Calculated properties

When cubic VNaRb2Br6 in Fm-3m, #225 is calculated with r2SCAN+U+rVV10, the volume is 31 Å^3/atom. We ran r²SCAN on tetragonal PdGd2SrO5 in P4/mbm, #127 and found that its volume is 14 Å^3/atom. When CsCrO3F in Cc is calculated with r²SCAN, the volume is 20 Å^3/atom. As measured, C10H10O4 (P21/c) has a volume of 10.31 Å³/atom (293 K, diffraction). We ran r2SCAN+rVV10 on C10H10O4 in P21/c and found that its volume is 9 Å^3/atom. We ran r²SCAN on hexagonal AlCo4Y in P-6m2, #187 and found that its volume is 14 Å^3/atom. We ran r²SCAN on tetragonal GaZn2Ag2 in P4/mbm, #127 and found that its volume is 17 Å^3/atom. We ran r2SCAN+rVV10 on TlCd2InCl6 in C2/c and found that its volume is 28 Å^3/atom. We ran r2SCAN+rVV10 on tetragonal Bi2MgCa in I4/mmm, #139 and found that its volume is 29 Å^3/atom. When trigonal Eu2TeI2 in P-3m1, #164 is calculated with r2SCAN+rVV10, the volume is 40 Å^3/atom. We ran r²SCAN on hexagonal Ir3NbCa2 in P63/mmc, #194 and found that its volume is 19 Å^3/atom. When rhombohedral Zn3Rh4V in R-3m, #166 is calculated with r²SCAN, the volume is 13 Å^3/atom. Experimentally, TiGe2 (Fddd) has a volume of 15.97 Å³/atom (diffraction). When orthorhombic TiGe2 in Cmcm, #63 is calculated with r²SCAN, the volume is 16 Å^3/atom. We ran r²SCAN on tetragonal MgLa2Ca in P4/mmm, #123 and found that its volume is 36 Å^3/atom. When monoclinic TiCuTlSe3 in P21/m, #11 is calculated with r²SCAN, the volume is 23 Å^3/atom. We ran r²SCAN on Ni2RuIr in I-4m2 and found that its volume is 12 Å^3/atom. When trigonal ZnBi2Ba3O9 in P-3m1, #164 is calculated with r²SCAN, the volume is 15 Å^3/atom. When Rb3Cu2CoF9 in C2 is calculated with r2SCAN+U, the volume is 14 Å^3/atom. When monoclinic NaCo3H2As3O12 in C2/c, #15 is calculated with r2SCAN+U, the volume is 11 Å^3/atom. Measurements on CsAs (P-62m) find a volume of 37.44 Å³/atom (diffraction). When CsAs in P-62m is calculated with r2SCAN+rVV10, the volume is 37 Å^3/atom. Experiment gives C2H6NaO3PSe (P21/c) a volume of 12.17 Å³/atom (233 K, diffraction). We ran r2SCAN+rVV10 on monoclinic C2H6NaO3PSe in P21/c, #14 and found that its volume is 11 Å^3/atom. When tetragonal GaMg4La5 in P4/mmm, #123 is calculated with r²SCAN, the volume is 31 Å^3/atom. When monoclinic Bi4Sc3Sr2 in P21/c, #14 is calculated with r2SCAN+rVV10, the volume is 29 Å^3/atom. We ran r²SCAN on Hf2MnAl in P4/mmm and found that its volume is 17 Å^3/atom. Measurements on NpI4O12 (P42/n) find a volume of 15.23 Å³/atom (193 K, diffraction). We ran r2SCAN+rVV10 on tetragonal NpI4O12 in P42/n, #86 and found that its volume is 15 Å^3/atom.